First-principles data

Q: What does PET-OMat-S (machine-learned potential) give for zincblende SnGe (P = 6 GPa)?
A: The volume is 27.1 Å³ per atom.

Task: estimate the PBE+U result for BaEu2Zr2S7 in I4/mmm.
Answer: volume 25.9 Å³ per atom

Q: What does PBEsol give for Sc2InGaO6 in P-6m2?
A: The volume is 12.0 Å³ per atom.

Task: estimate the r²SCAN+rVV10 result for GeBi4Te7 in P-3m1.
Answer: volume 33.5 Å³ per atom

Task: estimate the PET-OMat-S (machine-learned potential) result for NbO2 in I41/amd (under biaxial strain of +1.5% in the (001) plane).
Answer: volume 12.7 Å³ per atom
Experimentally, unstrained NbO2 (I41/a) has a volume of 11.72 Å³/atom (diffraction).

Q: What does LDA give for AgGaSeTe in P4mm?
A: The volume is 21.4 Å³ per atom.

Q: What does SevenNet-0 (machine-learned potential) give for Sr2NbTiO6 in P4/mmm (P = 4 GPa)?
A: The volume is 12.7 Å³ per atom.

Q: What does PET-OMat-S (machine-learned potential) give for CuAuZn2Ge2 in R3m (uniaxial [0001] strain of -1%)?
A: The volume is 17.8 Å³ per atom.